## Cu2ThP2 in P-3m1
DFT-r2SCAN results
first-step O2 uptake by mass: 3.8 %

## BaIn2O2S2 in P-6m2
DFT-r2SCAN results
theoretical bandgap: 2.2 eV

## C14 Ru2Sc
DFT-r2SCAN results
heat of formation: -0.4 eV/atom

## MnAs2O5 in P1
r2SCAN+U results
magnetic moment per atom: 0.0 μB per atom

## Sc7NiBr12 in R-3
r2SCAN+rVV10 results
heat of formation: -1.7 eV/atom

## MnS2 (manganese disulphide) in R-3m
r2SCAN+rVV10 results
maximum local moment m_max: 3.00 μB
saturation magnetization: 0.00 T
magnetic energy difference ΔE = E_other − EFM (lowest-energy other order): -1.8 meV per magnetic atom
lab value: MnS2 (pyrite, Pa-3): ordered moment = 5 μB (for Mn)

## Bi2IrZr4 in I4/mcm
DFT-r2SCAN results
ρ_calc: 9.61 g/cm³
decomposition energy ΔEd (compound minus competing phases): -22 meV per atom
energy of cohesion: 5.56 eV/atom
DOS at the Fermi level: 0.41 per eV per atom

## NbCoCl6 in R3
r2SCAN+U results
maximum local moment m_max: 2.65 μB
saturation magnetization: 0.00 T

## Cu7Sb2S9 in C2
DFT-PBE results
ρ_calc: 4.57 g/cm³
decomposition energy ΔEd (compound minus competing phases): -1 meV per atom
energy of cohesion: 3.43 eV/atom
DOS at the Fermi level: 0.33 per eV per atom

## FeO (iron monoxide) in P4/nmm
r2SCAN+rVV10 results
cell volume per atom: 10 Å³ per atom
lab value: FeO (R-3m): volume = 10.05 Å³/atom (10 K, diffraction)

## Au2K4O in I4/mmm
DFT-HSE06 results
theoretical minimum vertical gap between the valence and conduction bands: 1.78 eV
ρ_calc: 4.01 g/cm³
decomposition energy ΔEd (compound minus competing phases): 5 meV per atom

## Nb2Sr3O8 in R-3m
DFT-PBE results
theoretical minimum vertical gap between the valence and conduction bands: 4.30 eV

## brownmillerite GaMnSr2O5
r2SCAN+U results
maximum altermagnetic splitting ΔE_max: 0.10 eV
mean altermagnetic band splitting: 0.014 eV
energy gain of the most stable altermagnetic configuration over the lowest non-altermagnetic one: 0.2 meV per magnetic atom

## BaSb in P4_12_12
DFT-PBE results
heat of formation: -1.0 eV/atom

## TlK2SbTe4 in I-42m
DFT-HSE06 results
theoretical minimum vertical gap between the valence and conduction bands: 1.29 eV

## ReCaO3 in Pnma
PBEsol with spin-orbit coupling results
weak ferromagnetic moment per magnetic atom: 0.067 μB
canting angle: 1.96 deg

## InOHF2 in Cc
DFT-HSE06 results
theoretical minimum vertical gap between the valence and conduction bands: 4.88 eV

## PbMgF6 in R-3
DFT-HSE06 results
theoretical minimum vertical gap between the valence and conduction bands: 5.49 eV

## ZnCdPt2 in P4/mmm
DFT-r2SCAN results
G: 62 GPa
elastic modulus: 168 GPa

## TaUN2 in P-6m2
DFT-r2SCAN results
maximum local moment m_max: 1.94 μB
saturation magnetization: 0.64 T
absolute spin polarisation at the Fermi level: 39 %
magnetic energy difference ΔE = E_other − EFM (lowest-energy other order): 11.1 meV per magnetic atom

## Sr2BN2Cl in Pnma
r2SCAN+rVV10 results
cell volume per atom: 20 Å³ per atom
lab value: volume = 19.87 Å³/atom (diffraction)

## YFeC in P4/nmm
DFT-PBE results
cell volume per atom: 15 Å³ per atom

## In2BeI6 in P1
the learned potential PET-MAD results
MLIP energy of the lowest competing structure found relative to the crystal (both relaxed with the same MLIP): 19 meV per atom

## GaSr3N3 in P6_3/m
DFT-PBE results
theoretical bandgap: 0.6 eV

## FeNi3Be4 in Im-3m
DFT-r2SCAN results
heat of formation: -0.3 eV/atom

## Al2CrSe4 in C2/m
DFT-r2SCAN results
maximum local moment m_max: 3.47 μB
saturation magnetization: 0.00 T
magnetic energy difference ΔE = E_other − EFM (lowest-energy other order): -2 meV per magnetic atom

## infinite-layer NiLaO2
DFT-r2SCAN results
ρ_calc: 7.26 g/cm³
decomposition energy ΔEd (compound minus competing phases): 145 meV per atom
energy of cohesion: 6.02 eV/atom
DOS at the Fermi level: 0.10 per eV per atom

## B4P2O11 in Cm
DFT-r2SCAN results
heat of formation: -2.5 eV/atom

## TiSi2O6 in C2, compare: mixture
PBEsol against the same mixture results
PBEsol decomposition energy ΔE_decomp (compound minus competing-phase mixture): 48 meV per atom

## Sc2CaS4 in Pnma
r2SCANh results
theoretical bandgap: 2.3 eV

## Ca2CdWO6 in P21/c
r2SCAN+U results
heat of formation: -2.6 eV/atom

## HgK2Se4 in I-42d
DFT-r2SCAN results
cell volume per atom: 46 Å³ per atom